First-principles data

compound & symmetry & system & method & remark & result & experimental value \\
\hline
CaPd$_{4}$Au$_{8}$ & C2/m & neutral calcium on the palladium site (Ca$_{\mathrm{Pd}}$), 26-atom simulation cell & DFT-PBEsol & - & DOS near E$_{F}$ (about ±0.4 eV) 0.388 states/eV per atom & - \\
Cd$_{2}$ZnSe$_{3}$ (11$\bar{2}$0) surface & P3m1 & d$_{slab}$ = 4.2 Å & DFT-PBEsol & - & IP 5.8 eV & - \\
MgAg$_{2}$TiSe$_{4}$ (100) surface & I$\bar{4}$ & d$_{slab}$ = 11.8 Å & DFT-HSE06 & - & IP 6.5 eV & - \\
MgIrZn$_{2}$ & I4/mmm & platinum atom occupying an iridium lattice site (Pt$_{\mathrm{Ir}}$), 1 out of 9 & DFT-HSE06 & - & substitution energy -1.1 eV & - \\
YScAsTe & Cm & - & DFT-HSE06 & - & DOS near E$_{F}$ (about ±0.4 eV) 0.353 states/eV per atom; mixing energy relative to Sc$_{2}$AsTe and Y$_{2}$AsTe in the R$\bar{3}$m structure 16.15 meV/atom & - \\
CaO (calcium oxide) & - & - & WC & - & computed widest band gap in the vicinity of the Fermi level 3.559 eV; computed energy gap between occupied and unoccupied states 3.559 eV & band gap = 7.0 eV \\
WO3 & P4/nmm & Fe substituting for W, 25% Fe & mBJ & - & R at 589 nm 15.01 %; optical constant n at 589 nm 2.212; extinction coefficient at 589 nm 0.305; optical constant n at 193 nm 1.458; extinction coefficient at 193 nm 1.419 & - \\
monoclinic I$_4$Pd$_2$SeTe & No. 6 & - & r2SCAN+D3(BJ) & - & volumetric mass density 6.497 g/cm³; average nearest-neighbour interatomic distance 2.734 Å; avg. distance from Te to its 3 NNs 2.659 Å; avg. distance from Se to its 3 NNs 2.567 Å & - \\
Hf$_{6}$GeAs$_{2}$ (10$\bar{1}$0) surface & P$\bar{6}$2m & d$_{slab}$ = 12.4 Å & DFT-r2SCAN & - & DOS near E$_{F}$ (about ±0.2 eV) 0.677 states/eV per atom & - \\
MoIr$_{3}$O$_{8}$ & R$\bar{3}$ & neutral vacancy on the oxygen sublattice (V$_{\mathrm{O}}$) (next to 2 Ir and 1 Mo), relative to the pure elements, supercell of 24 atoms & TM & doubtful: it includes the strain energy of another functional's geometry & defect formation energy 4.1 eV & - \\
MnIr3 & Pm-3m & (111) surface, 4.4 Å film & r2SCAN+rVV10 & - & DOS near E$_{F}$ (about ±0.2 eV) 0.773 states/eV per atom; spin polarization around the Fermi energy 34.49 %; largest atomic spin magnetic moment 4.112 Bohr magnetons & - \\
Sc$_{2}$AgAl$_{2}$ & P4/mbm & - & DFT-r2SCAN & - & DOS near E$_{F}$ (about ±0.4 eV) 0.659 states/eV per atom & - \\
ZrTi$_{3}$N$_{2}$ (010) surface & Amm2 & d$_{slab}$ = 13.9 Å & DFT-r2SCAN & - & average nearest-neighbour interatomic distance 2.085 Å; distance between the top and bottom atomic planes of the slab 12.99 Å; minimum distance between any two atoms 1.992 Å & - \\
spinel Mg$_{2}$VO$_{4}$ & - & scandium atom occupying a vanadium lattice site (Sc$_{\mathrm{V}}$), 1 out of 4 & HISS & - & net spin magnetisation per cell 2 Bohr magnetons; largest atomic spin magnetic moment 0.816 Bohr magnetons & - \\
In$_{4}$AlSb$_{5}$ & I$\bar{4}$m2 & - & LAK & - & formation energy per atom -0.3 eV per atom & - \\
BaMgPdAl & R3m & germanium atom occupying an aluminum lattice site (Ge$_{\mathrm{Al}}$), 1 out of 8 & r2SCAN+SOC & doubtful: it includes the strain energy of another functional's geometry & substitution energy -0.5 eV & - \\
AgZnVO4 & I-4 & (100) surface, 10.1 Å film & DFT-HSE06 & - & computed minimum direct energy gap 4.010 eV & - \\
Ga$_{2}$Al$_{3}$P$_{5}$ & I$\bar{4}$m2 & neutral gallium on the aluminum site (Ga$_{\mathrm{Al}}$) (site 2 of 2), 50-atom simulation cell & PBEsol+D3(BJ) & - & computed widest band gap in the vicinity of the Fermi level 1.478 eV; computed energy gap between occupied and unoccupied states 1.478 eV & - \\
LiBaP & P$\bar{6}$m2 & neutral vacancy on the phosphorus sublattice (V$_{\mathrm{P}}$), relative to the pure elements, supercell of 54 atoms & DFT-r2SCAN & - & defect formation energy 4.0 eV & - \\
CsRb3F8 & Immm & - & DFT-r2SCAN & - & G$_{Hill}$ 12.52 GPa; VRH-averaged elastic modulus E 31.75 GPa; mixing energy relative to CsF$_{2}$ and RbF$_{2}$ in the I4/mmm structure 4.926 meV/atom; Poisson's ratio (Voigt–Reuss–Hill average) 0.268; polycrystalline longitudinal elastic wave velocity v$_{l}$ 3.193 km/s; polycrystalline transverse sound velocity 1.798 km/s & - \\
L12 VRh$_{3}$ & - & - & r2SCAN+D3(BJ) & doubtful: it includes the strain energy of another functional's geometry & formation energy per atom -0.4 eV per atom & - \\
VPd5 & Cmmm & (010) surface, 17.1 Å film & DFT-HSE06 & - & DOS near E$_{F}$ (about ±0.2 eV) 0.493 states/eV per atom; spin polarization around the Fermi energy 31.25 %; largest atomic spin magnetic moment 1.991 Bohr magnetons & - \\
Ni2SeTe2 & P-1 & (001) surface, 14.9 Å film & DFT-HSE06 & doubtful: it includes the strain energy of another functional's geometry & surface energy γ 0.1 J/m2 & - \\
6H-BaFeO$_{3}$ & P6$_{3}$/mmc & lead atom occupying an iron lattice site (Pb$_{\mathrm{Fe}}$) (site 2 of 2), 1 out of 6 & r2SCAN+rVV10 & - & DOS near E$_{F}$ (about ±0.4 eV) 0.162 states/eV per atom; spin polarization around the Fermi energy -77.06 %; net spin magnetisation per cell 18 Bohr magnetons; largest atomic spin magnetic moment 3.763 Bohr magnetons & - \\
Mo2SSeTe2 & Cm & sheet, 3 layers & r2SCAN+D3(BJ) & doubtful & EA 4.3 eV & - \\
LaNi$_{2}$SbN & Cmcm & - & DFT-r2SCAN & - & K$_{0}$ 127 GPa & - \\
GeO$_{2}$ (germanium dioxide) & Ima2 & neutral vacancy on the oxygen sublattice (V$_{\mathrm{O}}$) (site 2 of 3), 36-atom supercell, Ge-rich conditions & DFT-HSE06 & doubtful: it includes the strain energy of another functional's geometry & defect formation energy 0.9 eV & - \\
SnPtSe$_{4}$ & - & aluminum atom occupying a tin lattice site (Al$_{\mathrm{Sn}}$) in a sheet, doped with 25% aluminum & DFT-r2SCAN & - & electron work function 6.0 eV & - \\
Ti$_{3}$Pd$_{4}$Al & Pmma & neutral vacancy on the aluminum sublattice (V$_{\mathrm{Al}}$), relative to the pure elements, supercell of 32 atoms & r2SCAN+rVV10 & doubtful: it includes the strain energy of another functional's geometry & defect formation energy 2.2 eV & - \\
ZrGeO4 & I41/amd & (110) surface, 9.5 Å film & DFT-HSE06 & - & IP 8.9 eV & - \\
NaMoO$_{2}$ & P$\bar{1}$ & - & WC & - & DOS near E$_{F}$ (about ±0.4 eV) 0.016 states/eV per atom & - \\
TiIrZn$_{2}$ (010) surface & P2$_{1}$/m & d$_{slab}$ = 8.5 Å & DFT-PBEsol & - & DOS near E$_{F}$ (about ±0.2 eV) 0.632 states/eV per atom & - \\